Calculated properties

Q: What does HSE06+D3 give for TaON in I41md?
A: The calculated direct band gap is 3.06 eV, the theoretical density is 9.13 g/cm³ and the energy above the lowest-energy combination of other phases is 135 meV/atom.
In experiments on TaON (C2/m), the smallest direct gap is 2.59 eV (powder, optical).

Task: estimate the HSE result for SnGeCl2F2 in P21.
Answer: calculated direct band gap 4.53 eV

Q: What does HSE give for CsInMo2O8 in P-3m1?
A: The calculated direct band gap is 5.75 eV.

Q: What does HSE give for LaWN3 in R3c?
A: The calculated direct band gap is 2.27 eV.
When LaWN3 (R3c) is measured, the smallest direct gap is 2.2 eV (powder).

Q: What does HSE give for Cu2BaO4 in I41/a?
A: The calculated direct band gap is 2.26 eV.

Task: estimate the HSE result for NbLaO4 in I41/a.
Answer: calculated direct band gap 5.85 eV
Experimentally, NbLaO4 (C2/c) has an optical gap of 4.35 eV (from a fit that allows for excitons, at an unstated temperature, by diffuse reflectance, on a powder).

Q: What does HSE give for RhSmO3 in Pnma (remark: 4f levels left out)?
A: The calculated direct band gap is 2.40 eV.

Task: estimate the HSE result for ordered Sr0.5Ca0.5TiO3 in R3.
Answer: calculated direct band gap 4.16 eV

Q: What does HSE give for BeCN2 in I-4m2?
A: The calculated direct band gap is 5.39 eV.

Q: What does HSE give for YSeF in Cmcm?
A: The calculated direct band gap is 2.56 eV.

Q: What does HSE give for LiSrSb in Pnma?
A: The calculated direct band gap is 1.18 eV and the calculated E_gap with SO coupling is 1.00 eV.

Task: estimate the HSE result for ZnAc2GeO6 in Fm-3m.
Answer: calculated direct band gap 4.64 eV

Q: What does HSE give for LuTlSe2 in R-3m?
A: The calculated direct band gap is 2.50 eV.

Task: estimate the HSE result for TaLuN2 in P63/mmc.
Answer: calculated direct band gap 0.71 eV

Q: What does HSE give for AgSH in R3m?
A: The calculated direct band gap is 1.79 eV.

Q: What does HSE give for CaMg5P4 in P-3m1?
A: The calculated direct band gap is 2.79 eV, the theoretical density is 2.32 g/cm³ and the energy above the lowest-energy combination of other phases is 18 meV/atom.